Relaxed structures from a DFT study of Ba on Sr's site in SrBi2Ta2O9 (Cmc21)

They can include metastable forms and reference structures, such as a clean host or a free molecule. Learned potentials proposed many of the starting structures, and made any amorphous part.

A periodic cell (BaBi16O72Sr7Ta16), relaxed in HSE06 with forces of up to 0.13 eV/Å left:
112
Lattice="0 0 -11.1166 0 11.1055 -5.5583 12.5713 -2.7764 0" pbc="T T T"
O 10.473 8.365 -15.488
O 1.698 8.364 -15.425
O 6.256 8.474 -15.128
O 8.651 4.55 -14.124
O 0 6.692 -14.103
O 3.923 7.322 -14.125
Ta 10.489 4.183 -14.014
Ta 2.084 6.96 -14.014
Sr -0.001 9.733 -14.006
Bi 5.035 3.974 -13.469
Bi 7.547 6.747 -13.469
Bi 5.023 9.52 -13.465
O 10.48 2.733 -12.725
O 1.761 2.778 -12.686
O 2.089 5.508 -12.729
O 10.479 8.267 -12.726
O 10.899 5.514 -12.647
O 1.674 8.29 -12.647
O 6.317 5.405 -12.35
O 6.255 2.626 -12.348
O 6.258 8.181 -12.346
O 8.657 6.547 -11.353
O 3.916 9.319 -11.35
O 8.627 1.033 -11.337
Ba 0.001 1.385 -11.254
O 3.946 3.813 -11.338
O 0 4.376 -11.313
O 0.003 9.972 -11.316
Ta 10.463 1.389 -11.238
Ta 2.108 4.166 -11.236
Sr 0.001 6.919 -11.226
Ta 10.493 6.925 -11.239
Ta 2.079 9.701 -11.236
Bi 7.534 -1.193 -10.688
Bi 5.027 1.587 -10.677
Bi 7.546 4.356 -10.688
Bi 5.024 7.13 -10.692
O 10.485 2.854 -9.967
O 2.087 5.633 -9.971
O 10.478 8.383 -9.952
O 2.108 0.038 -9.934
O 10.901 5.596 -9.865
O 1.674 8.372 -9.865
O 10.822 0.065 -9.843
O 1.75 2.844 -9.844
O 6.305 0.141 -9.565
O 6.264 2.918 -9.561
O 6.314 5.695 -9.567
O 6.259 8.468 -9.569
O 8.652 4.55 -8.58
O 3.923 7.323 -8.579
O 8.634 -1.027 -8.542
O 0.007 1.161 -8.505
O 3.938 1.758 -8.549
Ta 10.49 4.182 -8.461
O 0.001 6.692 -8.529
Ta 2.083 6.958 -8.46
Ta 10.47 -1.371 -8.443
Ta 2.097 1.403 -8.441
Sr 0 4.168 -8.445
Sr 0.002 9.733 -8.446
Bi 7.542 1.194 -7.906
Bi 5.029 3.971 -7.906
Bi 7.541 6.745 -7.917
Bi 5.03 9.517 -7.917
O 2.105 -0.064 -7.17
O 10.475 2.71 -7.187
O 2.099 5.482 -7.191
O 10.491 8.277 -7.171
O 10.881 -0.044 -7.081
O 1.695 2.732 -7.078
O 10.873 5.509 -7.09
O 1.7 8.283 -7.09
O 6.304 -0.141 -6.785
O 6.269 2.638 -6.785
O 6.315 5.408 -6.787
O 6.261 8.182 -6.788
O 8.648 1.009 -5.795
O 3.927 3.789 -5.793
O 0.001 4.414 -5.761
O 8.647 6.556 -5.794
O 3.926 9.325 -5.8
O 0.003 9.881 -5.754
Sr 0 1.386 -5.672
Ta 10.485 1.384 -5.682
Ta 2.089 4.16 -5.681
Sr 0 6.947 -5.665
Ta 10.481 6.921 -5.676
Ta 2.093 9.698 -5.675
Bi 7.539 -1.202 -5.139
Bi 5.038 1.577 -5.136
Bi 7.546 4.359 -5.129
Bi 5.029 7.132 -5.13
O 2.096 0.055 -4.395
O 10.475 2.833 -4.393
O 2.095 5.611 -4.395
O 10.881 0.036 -4.322
O 1.694 2.812 -4.321
O 10.876 5.586 -4.309
O 6.312 0.14 -4.011
O 6.266 2.917 -4.005
O 6.312 5.695 -4.006
O 8.634 -1.028 -3.03
O 0 1.169 -2.989
O 3.94 1.747 -3.029
Ta 10.473 -1.368 -2.917
Ta 2.102 1.409 -2.916
Sr 0.001 4.173 -2.893
Bi 7.536 1.195 -2.353
O 2.083 -0.055 -1.616
O 10.813 0.003 -1.569
O 6.313 -0.151 -1.228

A periodic cell (BaBi16O72Sr7Ta16, charge +1, net moment 1 μB), relaxed in HSE06:
112
Lattice="0 0 -11.1166 0 11.1055 -5.5583 12.5713 -2.7764 0" pbc="T T T"
O 1.696 8.351 -15.426
O 10.57 8.361 -15.427
O 6.241 8.481 -15.14
O 8.649 4.536 -14.124
O -0.001 6.695 -14.118
O 3.922 7.296 -14.135
Ta 10.488 4.174 -14.012
Ta 2.079 6.95 -14.013
Sr 0 9.686 -13.988
Bi 5.047 4.011 -13.487
Bi 7.542 6.761 -13.469
Bi 5.026 9.533 -13.47
O 10.511 2.733 -12.712
O 1.772 2.787 -12.685
O 2.06 5.507 -12.715
O 1.683 8.284 -12.651
O 10.462 8.277 -12.709
O 10.89 5.509 -12.65
O 6.266 2.636 -12.374
O 6.321 5.417 -12.35
O 6.258 8.195 -12.347
O 8.609 1.065 -11.371
O 3.967 3.856 -11.36
Ba 0.003 1.399 -11.27
O 0.001 4.324 -11.253
O 8.656 6.554 -11.345
O 3.917 9.31 -11.342
O 0.003 9.961 -11.336
Ta 10.442 1.383 -11.233
Ta 2.127 4.162 -11.232
Sr -0.001 6.894 -11.225
Ta 10.496 6.923 -11.233
Ta 2.082 9.697 -11.232
Bi 7.463 -1.212 -10.768
Bi 5.095 1.599 -10.758
Bi 7.573 4.381 -10.685
Bi 5.024 7.132 -10.697
O 10.477 2.843 -9.952
O 2.089 5.623 -9.955
O 2.017 0.033 -9.871
O 10.903 5.582 -9.87
O 1.669 8.359 -9.867
O 10.497 8.359 -9.922
O 10.744 0.028 -9.836
O 1.831 2.806 -9.836
O 6.298 0.145 -9.607
O 6.289 2.92 -9.577
O 6.326 5.707 -9.556
O 6.251 8.473 -9.563
O 8.652 4.565 -8.577
O 3.924 7.33 -8.572
O 8.526 -1.091 -8.478
O 0.005 1.214 -8.47
O 4.047 1.708 -8.467
O 12.569 3.932 -8.51
Sr -0.001 4.186 -8.479
Ta 10.488 4.181 -8.459
Ta 2.083 6.957 -8.46
Ta 10.325 -1.375 -8.437
Ta 2.25 1.401 -8.435
Sr 0 9.741 -8.446
Bi 7.506 1.227 -7.926
Bi 5.07 4.018 -7.917
Bi 7.543 6.78 -7.92
Bi 5.01 9.525 -7.948
O 2.124 -0.056 -7.152
O 10.477 2.704 -7.187
O 2.086 5.478 -7.192
O 10.925 -0.084 -7.116
O 1.642 2.688 -7.115
O 10.852 5.519 -7.08
O 1.717 8.292 -7.082
O 10.481 8.3 -7.137
O 6.275 -0.111 -6.792
O 6.301 2.68 -6.784
O 6.314 5.448 -6.784
O 6.264 8.235 -6.782
O 8.666 0.978 -5.835
O 12.569 1.617 -5.771
O 3.905 3.773 -5.844
O 8.649 6.607 -5.76
O 3.919 9.358 -5.771
O 0.002 9.877 -5.769
Ta 10.495 1.38 -5.687
Ta 2.071 4.158 -5.688
Sr 12.57 4.162 -5.674
Ta 10.491 6.921 -5.673
Ta 2.083 9.697 -5.674
Sr -0.001 1.363 -5.615
Bi 7.525 -1.19 -5.159
Bi 5.036 1.597 -5.152
Bi 7.553 4.376 -5.126
Bi 5.013 7.136 -5.125
O 2.081 0.029 -4.365
O 10.463 2.805 -4.391
O 2.099 5.583 -4.396
O 10.875 0.018 -4.331
O 1.699 2.795 -4.333
O 10.874 5.573 -4.31
O 6.302 0.144 -4.02
O 6.277 2.927 -4.017
O 6.302 5.7 -4.001
O 8.625 -1.029 -3.033
O 0.002 1.185 -2.962
O 3.946 1.748 -3.04
Ta 10.462 -1.368 -2.91
Ta 2.114 1.408 -2.91
Sr 0.001 4.169 -2.883
Bi 7.54 1.212 -2.394
O 2.096 -0.031 -1.58
O 10.805 0.011 -1.57
O 6.287 -0.115 -1.243

A periodic cell (BaBi16O72Sr7Ta16, charge +2), relaxed in DD-RSH-CAM:
112
Lattice="0 0 -11.1166 0 11.1055 -5.5583 12.5713 -2.7764 0" pbc="T T T"
O 10.533 8.389 -15.503
O 1.753 8.306 -15.424
O 6.269 8.478 -15.106
O 12.555 3.977 -14.174
O 8.672 4.547 -14.161
Ta 10.519 4.264 -14.105
Ta 2.051 6.925 -13.987
O 3.882 7.199 -14.038
Sr 0.063 9.699 -14.031
Bi 5.109 4.022 -13.519
Bi 7.584 6.705 -13.394
Bi 5.047 9.492 -13.421
O 10.579 2.776 -12.777
O 1.796 2.821 -12.659
O 10.878 5.529 -12.667
O 10.314 8.277 -12.689
O 1.785 5.5 -12.596
O 1.659 8.287 -12.639
O 6.184 2.574 -12.405
O 6.372 5.349 -12.364
O 6.252 8.142 -12.321
Ta 10.222 1.562 -11.398
O 12.522 7.181 -11.365
O 3.878 9.362 -11.355
O 8.473 1.102 -11.324
Ba 0.034 1.345 -11.303
O 4.018 3.996 -11.306
O 8.671 6.511 -11.33
Ta 2.24 4.129 -11.211
Sr 12.562 4.152 -11.214
Ta 10.512 6.886 -11.179
Ta 2.057 9.694 -11.241
O 12.331 1.362 -10.971
Bi 7.541 -1.213 -10.686
Bi 5.127 1.527 -10.683
Bi 5.031 7.109 -10.653
Bi 7.57 4.366 -10.604
O 11.422 0.558 -10.161
O 10.316 2.955 -10.056
O 2.044 -0.018 -9.879
O 1.829 2.79 -9.861
O 1.978 5.556 -9.909
O 1.64 8.345 -9.886
O 10.519 8.372 -9.935
O 10.911 5.603 -9.847
O 6.346 0.13 -9.602
O 6.256 2.916 -9.555
O 6.323 5.712 -9.552
O 6.218 8.473 -9.559
O 8.899 -0.781 -8.875
O 8.652 4.588 -8.569
O 3.878 7.27 -8.619
O 12.505 -1.589 -8.524
O 3.96 1.652 -8.491
O 12.528 3.926 -8.542
Ta 10.484 4.165 -8.453
Ta 2.055 6.955 -8.469
Ta 10.56 -1.5 -8.351
Ta 2.158 1.389 -8.438
Sr 0.012 9.758 -8.439
Sr 0.129 4.216 -8.314
Bi 7.561 1.204 -7.878
Bi 5.066 3.965 -7.873
Bi 7.518 6.752 -7.885
Bi 4.977 9.49 -7.851
O 10.499 2.701 -7.213
O 10.521 8.306 -7.164
O 2.018 -0.038 -7.13
O 10.904 -0.031 -7.126
O 1.727 2.733 -7.088
O 2.049 5.533 -7.114
O 10.85 5.519 -7.099
O 1.705 8.299 -7.116
O 6.378 -0.217 -6.855
O 6.261 2.617 -6.77
O 6.331 5.383 -6.78
O 6.185 8.127 -6.781
O 8.67 1.018 -5.843
O 3.929 3.797 -5.785
O 8.663 6.579 -5.793
O 3.909 9.337 -5.807
O 0.017 9.835 -5.757
Ta 10.489 1.377 -5.699
Ta 2.103 4.153 -5.659
O 0.008 4.379 -5.729
Sr 0.015 6.946 -5.687
Ta 10.481 6.954 -5.726
Ta 2.078 9.681 -5.667
Sr 0.04 1.383 -5.635
Bi 7.512 -1.261 -5.102
Bi 5.004 1.588 -5.148
Bi 7.56 4.357 -5.124
Bi 5.054 7.124 -5.069
O 10.488 2.829 -4.414
O 1.993 0.012 -4.343
O 10.856 0.027 -4.343
O 1.705 2.78 -4.332
O 2.071 5.518 -4.292
O 10.874 5.618 -4.333
O 6.295 0.149 -4.074
O 6.254 2.907 -4.015
O 6.338 5.669 -3.994
O 8.625 -1.074 -3.071
O 3.912 1.705 -3.091
Sr 0.002 4.175 -2.982
O 12.558 -1.522 -2.944
Ta 10.459 -1.339 -2.929
Ta 2.098 1.397 -2.913
Bi 7.406 1.184 -2.451
O 2.07 -0.027 -1.571
O 10.693 0.056 -1.566
O 6.27 -0.169 -1.268

A periodic cell (BaBi16O72Sr7Ta16), relaxed in DD-RSH-CAM with forces of up to 0.11 eV/Å left:
112
Lattice="0 0 -11.1166 0 11.1055 -5.5583 12.5713 -2.7764 0" pbc="T T T"
O 10.503 8.344 -15.478
O 1.69 8.351 -15.448
O 6.219 8.521 -15.133
O 8.678 4.545 -14.144
O 0 6.708 -14.114
O 3.896 7.317 -14.145
Ta 10.509 4.181 -14.021
Ta 2.063 6.958 -14.021
Sr -0.001 9.743 -14.021
Bi 5.033 3.962 -13.415
Bi 7.55 6.734 -13.415
Bi 5.021 9.508 -13.41
O 10.512 2.756 -12.712
O 2.057 5.532 -12.715
O 10.907 5.527 -12.671
O 1.667 8.303 -12.671
O 10.509 8.292 -12.713
O 6.218 2.579 -12.353
O 6.354 5.358 -12.355
O 6.222 8.135 -12.352
O 8.655 1.039 -11.357
O 3.918 3.819 -11.359
O 8.684 6.552 -11.373
O 3.889 9.324 -11.37
Ba 0.002 1.375 -11.263
O 0 4.358 -11.324
O 0.002 9.955 -11.327
Ta 10.485 1.392 -11.245
Ta 2.087 4.168 -11.243
Sr 0.001 6.91 -11.24
Ta 10.513 6.927 -11.246
Ta 2.059 9.703 -11.244
Bi 7.536 -1.179 -10.632
Bi 5.024 1.6 -10.622
Bi 7.549 4.369 -10.634
Bi 5.022 7.143 -10.638
O 10.514 2.831 -9.954
O 2.058 5.61 -9.958
O 2.078 0.016 -9.923
O 10.829 0.056 -9.863
O 1.743 2.836 -9.864
O 10.908 5.584 -9.889
O 1.667 8.36 -9.888
O 10.508 8.361 -9.94
O 6.341 0.189 -9.57
O 6.228 2.965 -9.566
O 6.35 5.742 -9.572
O 6.222 8.514 -9.573
O 8.662 -1.032 -8.563
O 3.911 1.754 -8.569
O 8.68 4.545 -8.6
O 3.895 7.319 -8.599
Ta 10.491 -1.373 -8.451
O 0.007 1.179 -8.516
Sr 0 4.179 -8.458
Ta 10.51 4.18 -8.468
O 0.001 6.709 -8.539
Ta 2.063 6.956 -8.467
Sr 0.003 9.741 -8.462
Ta 2.076 1.402 -8.448
Bi 7.545 1.181 -7.852
Bi 5.027 3.959 -7.852
Bi 7.543 6.731 -7.862
Bi 5.029 9.503 -7.862
O 2.074 -0.039 -7.157
O 10.505 2.735 -7.172
O 2.069 5.508 -7.175
O 10.516 8.295 -7.164
O 10.889 -0.031 -7.104
O 1.687 2.745 -7.101
O 10.881 5.521 -7.114
O 1.692 8.295 -7.114
O 6.34 -0.186 -6.791
O 6.233 2.593 -6.79
O 6.351 5.361 -6.791
O 6.224 8.135 -6.792
O 8.675 1.014 -5.814
O 3.899 3.794 -5.811
O 0.001 4.397 -5.77
O 8.675 6.559 -5.814
O 3.898 9.329 -5.819
O 0.003 9.865 -5.766
Sr 0 1.376 -5.686
Ta 10.506 1.385 -5.688
Ta 2.068 4.162 -5.687
Sr 0 6.938 -5.679
Ta 10.502 6.921 -5.683
Ta 2.072 9.698 -5.682
Bi 7.54 -1.191 -5.086
Bi 5.037 1.589 -5.083
Bi 7.548 4.371 -5.074
Bi 5.027 7.144 -5.076
O 2.066 0.033 -4.382
O 10.505 2.809 -4.38
O 2.066 5.587 -4.382
O 10.889 0.023 -4.344
O 1.686 2.8 -4.343
O 10.883 5.573 -4.332
O 6.35 0.185 -4.014
O 6.23 2.963 -4.01
O 6.349 5.742 -4.011
O 8.662 -1.034 -3.05
O 0 1.185 -2.998
O 3.912 1.742 -3.049
Ta 10.494 -1.37 -2.925
Ta 2.081 1.407 -2.924
Sr 0.001 4.182 -2.907
Bi 7.538 1.182 -2.298
O 2.058 -0.036 -1.608
O 10.822 0.013 -1.591
O 1.751 2.788 -1.592
O 6.352 -0.199 -1.232

A periodic cell (BaBi16O72Sr7Ta16, charge +1, net moment 1 μB), relaxed in DD-RSH-CAM:
112
Lattice="0 0 -11.1166 0 11.1055 -5.5583 12.5713 -2.7764 0" pbc="T T T"
O 1.689 8.34 -15.447
O 10.597 8.348 -15.422
O 6.197 8.53 -15.147
O 3.895 7.286 -14.155
O 8.676 4.527 -14.142
O -0.001 6.709 -14.129
Ta 10.507 4.171 -14.02
Ta 2.061 6.947 -14.021
Sr 0 9.681 -14.002
Bi 5.044 4.001 -13.431
Bi 7.543 6.751 -13.415
Bi 5.021 9.521 -13.413
O 1.761 2.795 -12.706
O 10.545 2.752 -12.7
O 2.025 5.527 -12.703
O 10.896 5.519 -12.673
O 1.677 8.294 -12.674
O 10.491 8.298 -12.702
O 6.227 2.591 -12.375
O 6.355 5.375 -12.354
O 6.224 8.154 -12.351
O 8.64 1.072 -11.389
O 3.937 3.864 -11.379
O 8.682 6.561 -11.367
O 3.89 9.317 -11.363
Ba 0.002 1.399 -11.281
O 0.001 4.31 -11.263
O 0.003 9.949 -11.349
Ta 10.465 1.383 -11.239
Ta 2.104 4.161 -11.238
Sr 0 6.893 -11.238
Ta 10.515 6.924 -11.242
Ta 2.062 9.698 -11.24
Bi 7.461 -1.199 -10.715
Bi 5.095 1.619 -10.702
Bi 7.578 4.398 -10.629
Bi 5.023 7.146 -10.641
O 1.989 0.02 -9.865
O 10.751 0.017 -9.855
O 1.826 2.795 -9.855
O 10.512 2.821 -9.939
O 2.055 5.6 -9.942
O 10.908 5.572 -9.894
O 1.663 8.348 -9.89
O 10.53 8.341 -9.916
O 6.338 0.195 -9.615
O 6.259 2.97 -9.581
O 6.364 5.756 -9.558
O 6.212 8.522 -9.566
O 8.679 4.559 -8.593
O 3.898 7.325 -8.591
O 8.544 -1.098 -8.504
O 0.004 1.218 -8.489
O 4.029 1.702 -8.49
O 12.57 3.945 -8.521
Sr -0.001 4.192 -8.489
Ta 10.507 4.182 -8.464
Ta 2.064 6.959 -8.466
Sr 0 9.741 -8.461
Ta 10.334 -1.377 -8.447
Ta 2.241 1.401 -8.443
Bi 7.511 1.214 -7.867
Bi 5.069 4.004 -7.861
Bi 7.547 6.769 -7.861
Bi 5.005 9.511 -7.888
O 10.511 2.728 -7.173
O 2.054 5.503 -7.177
O 10.928 -0.076 -7.144
O 2.094 -0.034 -7.144
O 1.638 2.697 -7.142
O 10.862 5.531 -7.101
O 1.708 8.305 -7.104
O 10.508 8.315 -7.135
O 6.307 -0.153 -6.793
O 6.266 2.638 -6.783
O 6.35 5.405 -6.785
O 6.232 8.19 -6.784
O 8.69 0.986 -5.854
O 3.882 3.78 -5.861
O 12.57 1.6 -5.783
O 8.677 6.609 -5.781
O 3.891 9.36 -5.792
O 0.002 9.868 -5.78
Ta 10.512 1.377 -5.695
Ta 2.055 4.155 -5.695
Sr -0.001 6.934 -5.688
Ta 10.51 6.922 -5.68
Ta 2.064 9.697 -5.68
Sr 0 1.36 -5.631
Bi 7.526 -1.177 -5.102
Bi 5.035 1.609 -5.094
Bi 7.554 4.386 -5.07
Bi 5.01 7.144 -5.071
O 2.046 0.011 -4.359
O 10.882 0.005 -4.354
O 1.692 2.782 -4.356
O 10.498 2.782 -4.381
O 2.065 5.559 -4.385
O 10.88 5.563 -4.331
O 6.34 0.191 -4.021
O 6.24 2.972 -4.015
O 6.338 5.746 -4.002
O 8.653 -1.034 -3.055
O 3.918 1.742 -3.059
O 0.002 1.196 -2.973
Ta 10.482 -1.37 -2.918
Ta 2.094 1.406 -2.918
Sr 0.001 4.171 -2.9
Bi 7.543 1.198 -2.336
O 2.067 -0.017 -1.578
O 10.816 0.019 -1.591
O 6.325 -0.163 -1.244
